Computed values

compound  symmetry  case  experimental value  functional  remark  volume [Å³ per atom]
tetragonal O4Ru  I-42m, No. 121  -  -  HSE06+D3  -  17
monoclinic S5Te3Zr4  Pm, No. 6  -  -  r2SCAN+D3(BJ)  -  26
monoclinic CsNa2Se3TaTe  Cm, No. 8  -  -  HSE  -  35
tetragonal PbPd2Sc2  P4/mbm, No. 127  +3% equibiaxial strain in (110)  -  r²SCAN  -  20
tetragonal Cl4OW  I4, No. 79  -  volume 23.94 Å³/atom (diffraction)  r2SCAN+rVV10  -  23
trigonal MoO6SrTe  P312, No. 149  -  -  r²SCAN  -  15
Mo2S3  P21/m  +0.5% uniaxial strain along [010]  unstrained Mo2S3 (P21/m): volume 16.48 Å³/atom (diffraction)  r²SCAN  -  17
monoclinic Cl4F2SnTl2  C2/m, No. 12  +1% equibiaxial strain in (001)  -  rev-vdW-DF2  -  25
tetragonal FeNi3  I4/mmm, No. 139  -  FeNi3 (Pm-3m): volume 11.14 Å³/atom (diffraction)  r²SCAN  -  11
Ta3Pd2  I4/mmm  -1.5% biaxial strain in the (100) plane  -  EAM (force field)  -  17
tetragonal As4CaIr4La  P4/mmm, No. 123  +1.5% equibiaxial strain in (001)  -  r²SCAN  -  20
tetragonal SZr  P4/nmm, No. 129  +1.5% equibiaxial strain in (110)  unstrained SZr (P4/nmm): volume 19.88 Å³/atom (diffraction)  LAK  -  19
Mn3Fe3PtCo  P4mm  -  -  GGA-PBEsol  doubtful  11
triclinic C12H12Cl4AuN2  P-1, No. 2  at 1 gigapascals  -  r2SCAN+D3(BJ)  -  11
cubic BaHfO6Pb2  F-43m, No. 216  -  -  r2SCAN+rVV10  -  15
rhombohedral CrFTe2  R-3m, No. 166  -  -  PET-OMat-S (machine-learned potential)  -  28
monoclinic BC2Ni3Sc6Zn3  C2/m, No. 12  -  -  GGA-PBEsol  -  15
trigonal Bi4Ga5InP2  P3m1, No. 156  -  -  MACE-MPA-0 (machine-learned potential)  -  30
cubic La2O7Pt2  Fd-3m, No. 227  -  -  PET-MAD-S 1.6 (machine-learned potential)  -  13
monoclinic NiPd2Si8Ti5  Pm, No. 6  +2% equibiaxial strain in (001)  -  GGA-PBEsol  -  14
tetragonal Al5Mn4Ni  P4/mmm, No. 123  +1% equibiaxial strain in (100)  -  r²SCAN  -  13
rhombohedral Cd2SSe  R-3m, No. 166  -  -  GGA-PBEsol  -  21
tetragonal Cu2In12LaSr  I4/mmm, No. 139  -  -  GGA-PBEsol  -  24
tetragonal B2SnTe4  I422, No. 97  -  -  GGA-PBEsol  -  26